Simulation summary

Q: What does optB88-vdW give for CdMg<sub>2</sub>N<sub>2</sub> [C2/m, no. 12] (with the lattice vectors of Mg<sub>2</sub>ZnN<sub>2</sub>)?
A: The calculated minimum vertical band gap is 1.211 eV.

Task: estimate the HSEsol result for scandium niobate (ScNbO<sub>4</sub>) [Cmc2<sub>1</sub>, no. 36] (under biaxial strain of +2.4% in the (001) plane).
Answer: calculated minimum vertical band gap 4.258 eV, E<sub>strained</sub> − E<sub>unstrained</sub> 12.95 meV/atom and average of the two in-plane principal stresses (tension taken as positive) 6.851 GPa
As measured, unstrained ScNbO4 (monoclinic wolframite-type, P2/c) has a band gap of 4.8 eV (powder, UV-vis diffuse reflectance).

Task: estimate the evGW0@r²SCAN result for macedonite (lead titanate) (-1% [100] uniaxial strain).
Answer: calculated minimum vertical band gap 3.981 eV

Q: What does HSE06 hybrid DFT give for ordered In<sub>0.5</sub>Ga<sub>0.5</sub>P<sub>0.5</sub>As<sub>0.5</sub> [Pmm2, no. 25] (-3.6% [001] uniaxial strain)?
A: The calculated minimum vertical band gap is 1.240 eV.

Q: What does r²SCAN+D3(BJ) give for MoSTe [Cm, no. 8] (-1.5% [010] uniaxial strain)?
A: The calculated minimum vertical band gap is 1.373 eV.

Task: estimate the DD-r²SCANH+SOC result for Sn<sub>2</sub>S<sub>5</sub> [C2/m, no. 12].
Answer: calculated minimum vertical band gap 1.855 eV

Task: estimate the r²SCAN+D3(BJ)-ATM result for thortveitite (scandium disilicate) [C2/m, no. 12] (under biaxial strain of +1.5% in the (100) plane).
Answer: calculated minimum vertical band gap 4.993 eV

Task: estimate the r²SCAN+SOC result for ordered Sn<sub>0.25</sub>Ge<sub>0.125</sub>Si<sub>0.625</sub> [Cmm2, no. 35].
Answer: calculated minimum vertical band gap 0.341 eV

Q: What does DSH+SOC give for La3LuO6 [P3m1] (+2.4% uniaxial strain along [0001])?
A: The calculated minimum vertical band gap is 6.639 eV.

Task: estimate the r2SCAN meta-GGA result for shirokshinite (K<sub>0.5</sub>Na<sub>0.5</sub>MgSi<sub>2</sub>O<sub>5</sub>F).
Answer: calculated minimum vertical band gap 6.140 eV

Q: What does DD-RSH-CAM give for CaAg<sub>2</sub>Cl<sub>4</sub> [C2/m, no. 12]?
A: The calculated minimum vertical band gap is 5.754 eV.

Task: estimate the DD-RSH-CAM result for LiSb<sub>3</sub>O<sub>4</sub>I<sub>2</sub> [Amm2, no. 38].
Answer: calculated minimum vertical band gap 2.939 eV

Q: What does GW (G0W0 from r²SCAN) give for SrAgI2Br [C2] (on the lattice of BaAgI2Br)?
A: The calculated minimum vertical band gap is 4.335 eV.

Q: What does DD-RSH-CAM give for ScYGe<sub>2</sub>O<sub>7</sub> [C2, no. 5] (under biaxial strain of -2.4% in the (001) plane)?
A: The calculated minimum vertical band gap is 8.011 eV.

Task: estimate the TASK result for YNa<sub>2</sub>AgCl<sub>6</sub> [R3, no. 146].
Answer: calculated minimum vertical band gap 5.028 eV

Q: What does PBE0 give for AgSrP [P6<sub>3</sub>/mmc, no. 194]?
A: The calculated minimum vertical band gap is 1.499 eV.

Q: What does HSE06 hybrid DFT give for HfZrNiS4 [Cm] (-1% biaxial strain in the (001) plane)?
A: The calculated minimum vertical band gap is 0.819 eV, the E<sub>strained</sub> − E<sub>unstrained</sub> is 2.109 meV/atom and the average of the two in-plane principal stresses (tension taken as positive) is -1.763 GPa.

Q: What does DD-r²SCANH give for magnesium orthogermanate (Mg<sub>2</sub>GeO<sub>4</sub>) [P-3m1, no. 164] (with the lattice vectors of Mg<sub>2</sub>SiO<sub>4</sub>)?
A: The calculated minimum vertical band gap is 7.830 eV.
In experiments on Mg2GeO4 (spinel, Fd-3m), the optical gap is 5.1 eV (film, spectroscopic ellipsometry).

Q: What does EV93 give for Zn2GeSiN4 [I-4] (-3% biaxial strain in the (001) plane, other dimensions held)?
A: The calculated minimum vertical band gap is 3.203 eV.

Q: What does r2SCAN meta-GGA give for PtSn<sub>2</sub>S<sub>5</sub>Se [P3m1, no. 156]?
A: The calculated minimum vertical band gap is 1.626 eV.

Task: estimate the DD-RSH-CAM+SOC result for zircon lutetium orthovanadate.
Answer: calculated minimum vertical band gap 6.084 eV
As measured, it has a band gap of 3.79 eV (normal-incidence reflectance maximum).

Task: estimate the DFT (PBEsol) result for sodium yttrium sulfide (NaYS<sub>2</sub>) [R-3m, no. 166].
Answer: calculated minimum vertical band gap 2.971 eV

Task: estimate the DFT-LDA result for ZrSrN<sub>2</sub> [R-3m, no. 166] (remark: doubtful: the gap is so narrow that the bands may be crossed or inverted).
Answer: calculated minimum vertical band gap 0.586 eV

Q: What does GW (G0W0 from r²SCAN) give for Hg2Mg2S3Se [Pmm2]?
A: The calculated minimum vertical band gap is 1.948 eV.

Q: What does DFT (PBEsol) give for BeCdSeTe [Pmm2, no. 25]?
A: The calculated minimum vertical band gap is 0.991 eV.

Task: estimate the HSE06 hybrid DFT result for BiInS3 [P21/m].
Answer: calculated minimum vertical band gap 2.344 eV
Measurements on BiInS3 (Pnma) find a band gap of 1.3 eV (film, 500 nm, optical absorption).

Q: What does B1WC give for CdPbSe<sub>2</sub> [R3m, no. 160] (with the lattice vectors of PbHgSe<sub>2</sub>)?
A: The calculated minimum vertical band gap is 1.838 eV.

Task: estimate the r2SCAN meta-GGA result for Ga<sub>7</sub>As<sub>5</sub>Sb<sub>2</sub> [I-4m2, no. 119] (with the lattice vectors of Al<sub>7</sub>As<sub>5</sub>Sb<sub>2</sub>).
Answer: calculated minimum vertical band gap 0.393 eV

Task: estimate the GW (G0W0 from PBEsol) result for GeBi<sub>4</sub>Te<sub>7</sub> [P-3m1, no. 164] (-0.8% [11-20] uniaxial strain).
Answer: calculated minimum vertical band gap 0.808 eV
When unstrained GeBi4Te7 (P-3m1) is measured, the band gap is 0.21 eV (powder, temperature dependence of resistivity in the intrinsic region).

Task: estimate the DFT-LDA result for CsKAg2ZrS4 [P2] (+2.4% biaxial strain in the (010) plane).
Answer: calculated minimum vertical band gap 2.064 eV

Task: estimate the HSE06 hybrid DFT result for orthorhombic zinc silicon nitride (under biaxial strain of +0.5% in the (001) plane).
Answer: calculated minimum vertical band gap 5.168 eV

Q: What does AM05+U give for zinc cyanamide (ZnCN<sub>2</sub>) [I-42d, no. 122] (external pressure of 4 GPa)?
A: The calculated minimum vertical band gap is 4.176 eV.